DFT results

formula  space group  system  theory  result  expt.
face-centered cubic Au  -  -  DFT (r2SCAN)  K0 155 GPa  bulk modulus 173 GPa
LaYLu2O6  Pm  +2% uniaxial strain along [100]  DFT-PBEsol  electron band mass 0.57 mₑ  -